DFT results

DFT (PBEsol) run on NbO (Pm-3m), neutral Nb vacancy, 24-atom cell finished: density of electronic states g(E) within roughly 0.4 eV on either side of the Fermi level = 0.376 states/eV per atom
revPBE run on molybdenum(111) surface, 8.1 Å thick film finished: theoretical energy gap = 0.00 eV; vs observed: bulk Mo (Im-3m): band gap = 0 eV (a metal, no gap)
rev-vdW-DF2 run on TiNbAl6 (P4/mmm), Zn substituting for Al (next to 8 Al and 4 Nb), 1 in 24 finished: density of electronic states g(E) within roughly 0.4 eV on either side of the Fermi level = 0.365 states/eV per atom
DFT (PBE) run on monoclinic HfO2 (P21/c), (001) surface, 10.3 Å film finished: electron affinity (EA) = 3.45 eV; vs observed: HfO2 (phase not stated): electron affinity = 2.5 eV
DFT (PBE) run on Ti3NbAl2C2 (P3m1), F dopant on a C site (next to 3 Nb and 3 Ti), site fraction 1/8 finished: substitution energy E_sub = 0.00 eV
PBE+D3 run on Bi2Sb2SeTe2S3, Si dopant on a Sb site (3-fold site) in a sheet, 25% Si-doped finished: cell spin magnetic moment = 1 μ_B, largest atomic spin magnetic moment = 0.169 μ_B
RPBE run on HfTiSi4 (F222), Mg dopant on a Ti site, site fraction 1/6 (remark: doubtful: it includes the strain energy of another functional's geometry) finished: substitution energy E_sub = 2.59 eV
DFT (PBE) run on W5Mo2 (C2/m) finished: density of electronic states g(E) within roughly 0.2 eV on either side of the Fermi level = 0.510 states/eV per atom